Crystal & Space group & System & Method & Volume [Å³ per atom] & expt. \\
\hline
Li2S & Fm-3m & at 4 GPa & LDA+SOC & 13.3 & Li2S (Fm-3m) at ambient pressure: volume = 15.62 Å³/atom (diffraction) \\
BaAg$_{2}$Ga intermetallic & R$\bar{3}$m & - & DFT-PBEsol & 25.7 & - \\
niobium vanadium carbide Nb$_{3}$VC$_{2}$ & P3m1 & - & DFT-PBEsol & 13.2 & - \\
wurtzite AlP & P63mc & - & DFT-PBE & 20.9 & - \\